Within DFT-r2SCAN, orthorhombic NaCePd<sub>2</sub>In<sub>4</sub> [Amm2, orthorhombic] is found to have a computed band gap of 0.00 eV. orthorhombic Ba<sub>2</sub>In<sub>5</sub>P<sub>5</sub> [Pnma, orthorhombic] was studied in r2SCAN+rVV10, where its volume equals 26.4 Å³ per atom. As measured, Ba2In5P5 (Pnma) has a volume of 26.16 Å³/atom (293 K, diffraction). monoclinic MnPt<sub>6</sub>Al<sub>5</sub> [C2/m, monoclinic] was studied in DFT-r2SCAN, where its formation energy equals -0.97 eV per atom. tetragonal YTeF [P4/nmm, tetragonal] was studied in DFT-r2SCAN, where its nearest neighbours (Y–F) equals 2.45 Å and its nearest neighbours (Y–Te) equals 3.10 Å. monoclinic Ba<sub>3</sub>Pd<sub>4</sub>Bi<sub>2</sub> [C2/m, monoclinic] was studied in r2SCAN+rVV10, where its permittivity at 633 nm (ε1) equals 3.4 and its permittivity at 633 nm (ε2) equals 13. Y2Rh2Au [P4/mbm] was studied in DFT-r2SCAN, where its computed band gap with spin-orbit coupling equals 0.00 eV. Within r2SCAN+rVV10, orthorhombic Ba<sub>2</sub>CuZrSe<sub>5</sub> [Cmc2<sub>1</sub>, orthorhombic] is found to have a mean Bader charge (Ba) of 1.43 e, a mean Bader charge (Cu) of 0.43 e, a mean Bader charge (Zr) of 2.05 e and a mean Bader charge (Se) of -1.07 e. Within DFT-r2SCAN, monoclinic Ca<sub>3</sub>UN<sub>4</sub> [P2/c, monoclinic] is found to have a volume of 14.8 Å³ per atom. tetragonal Sr<sub>2</sub>Ag<sub>3</sub>Zn<sub>4</sub>Al [P-4m2, tetragonal] was studied in DFT-r2SCAN, where its unscreened plasma energy of free electrons equals 5.03 eV, its least unscreened plasma energy over polarisations equals 4.02 eV, its lowest plasmon equals 10.07 eV, its plasmonic quality −ε1/ε2 at 633 nm equals 1.2, its sunlight absorbed by an opaque piece equals 25 % and its daylight through a 10 nm film equals 34 %. Within r2SCAN+rVV10, Cs2Sr3Br8 [C2/m] is found to have an electron mass (along b) of 0.39 m_e, an electron mass (at 5° from c) of 0.43 m_e and an electron mass (at 5° from the normal to the bc plane) of 0.46 m_e. Within DFT-r2SCAN, La3PtSn3 [C2/m] is found to have a nearest neighbours (Pt–Sn) of 2.73 Å, a nearest neighbours (Sn–Sn) of 2.98 Å, a nearest neighbours (La–Pt) of 3.20 Å and a nearest neighbours (La–Sn) of 3.26 Å. Within DFT-r2SCAN, monoclinic AgSeF<sub>5</sub> [Cc, monoclinic] is found to have an elastic constant (C46) of 0.3 GPa. LiBa3RhO6 [C2/c] was studied in DFT-r2SCAN, where its mean spins with what they induce (Rh) equals 2 μB. Zr2MnPt [P4/mmm] was studied in DFT-r2SCAN, where its quadrupole coupling size (Mn) equals 13.5 MHz and its highest NQR line (Mn) equals 4.04 MHz. Within r2SCAN+rVV10, monoclinic Na<sub>8</sub>Sb<sub>2</sub>S [C2/m, monoclinic] is found to have a mean Bader charge (Na) of 0.79 e, a mean Bader charge (Sb) of -2.29 e and a mean Bader charge (S) of -1.73 e. Within DFT-HSE06, monoclinic AsP [P2/m, monoclinic] is found to have a computed band gap of 0.00 eV. Experiment gives P0.5As0.5 (alloy, Cmce) a band gap of 0.26 eV (absorption edge from polarised infrared reflection). La2Sc2O [P4/mmm] was studied in DFT-r2SCAN, where its electrons per atom (filled shells, La 5d) equals 2.5, its band centre from the Fermi level (filled shells, La 5d) equals -1.11 eV, its electrons per atom (filled shells, La 4f) equals 0.1, its band centre from the Fermi level (filled shells, La 4f) equals -1.17 eV, its electrons per atom (filled shells, Sc 3d) equals 1.5 and its band centre from the Fermi level (filled shells, Sc 3d) equals -1.02 eV. hexagonal SrMgZn<sub>2</sub> [P6<sub>3</sub>/mmc, hexagonal] was studied in DFT-r2SCAN, where its width of hyperbolic range equals 0.00 eV and its mean interband ε2 from 800 to 2500 nm equals 30. Within r2SCAN+rVV10, La3BiO [Pm-3m] is found to have a states at the Fermi level per eV per atom of its element (La 5d) of 1.26, a states at the Fermi level per eV per atom of its element (La 4f) of 0.21, a states at the Fermi level per eV per atom of its element (Bi 6s) of 0.018, a states at the Fermi level per eV per atom of its element (Bi 6p) of 0.21 and a states at the Fermi level per eV per atom of its element (O 2p) of 0.12. Sc3Mg [Immm] was studied in DFT-r2SCAN, where its field gradient Vzz (Mg) equals 0.08 ×10²¹ V/m², its field gradient's asymmetry (Mg) equals 0.23, its quadrupole coupling size (Mg) equals 0.390 MHz and its highest NQR line (Mg) equals 0.116 MHz. rhombohedral RbRhSeS [R3m, rhombohedral] was studied in DFT-r2SCAN, where its field gradient Vzz (Rb) equals -7.96 ×10²¹ V/m², its field gradient's asymmetry (Rb) equals 0.00, its quadrupole coupling size (Rb) equals 25.7 MHz, its highest NQR line (Rb) equals 12.9 MHz, its field gradient Vzz (Rh) equals 1.28 ×10²¹ V/m² and its field gradient's asymmetry (Rh) equals 0.00. monoclinic KGdSiTe<sub>4</sub> [P2<sub>1</sub>, monoclinic] was studied in r2SCAN+rVV10, where its mean Bader basin volume (K) equals 23.1 Å³, its mean Bader basin volume (Gd) equals 19.3 Å³, its mean Bader basin volume (Si) equals 14.9 Å³ and its mean Bader basin volume (Te) equals 45.8 Å³. Within DFT-r2SCAN, tetragonal CaRhIrSi<sub>2</sub> [I-4m2, tetragonal] is found to have a bulk modulus of 142 GPa. ScZr2Rh2 [Cmcm] was studied in DFT-r2SCAN, where its states at the Fermi level equals 0.57 per eV per atom. Na2ZnGe2Se6 [I4/mcm] was studied in r2SCAN+rVV10, where its gap slope with pressure equals -102 meV/GPa, its computed gap slope with log volume equals 2.18 eV, its computed least direct gap slope with log volume equals 2.05 eV and its hydrostatic bulk modulus equals 21.3 GPa. Within DFT-r2SCAN, tetragonal Ba<sub>2</sub>MgAu<sub>3</sub>Ga<sub>4</sub> [P-4m2, tetragonal] is found to have a volume of 23.3 Å³ per atom. tetragonal BaRhAgSn<sub>2</sub> [I-4m2, tetragonal] was studied in DFT-r2SCAN, where its absorption of a small sphere in water (400 to 700 nm) equals 21 μm²/μm³ and its absorption of a small sphere in water (700 to 1350 nm) equals 11 μm²/μm³. Within DFT-r2SCAN, orthorhombic Mg<sub>7</sub>InGa<sub>5</sub> [Imm2, orthorhombic] is found to have a volume of 20.4 Å³ per atom. tetragonal ScCr<sub>4</sub>Al<sub>8</sub> [I4/mmm, tetragonal] was studied in DFT-r2SCAN, where its formation energy equals -0.27 eV per atom. Within DFT-r2SCAN, hexagonal YbNi<sub>4</sub>B [P6/mmm, hexagonal] is found to have a largest spin moment within a sphere of 0.49 μB. monoclinic CsK<sub>2</sub>In<sub>3</sub>Br<sub>6</sub> [C2/m, monoclinic] was studied in r2SCAN+rVV10, where its electron effective mass equals 0.62 electron masses. monoclinic Mn<sub>3</sub>Ti<sub>5</sub>O<sub>16</sub> [Cm, monoclinic] was studied in r2SCAN+U, where its mean Bader basin volume (Mn) equals 6.8 Å³, its mean Bader basin volume (Ti) equals 6.8 Å³ and its mean Bader basin volume (O) equals 12.9 Å³.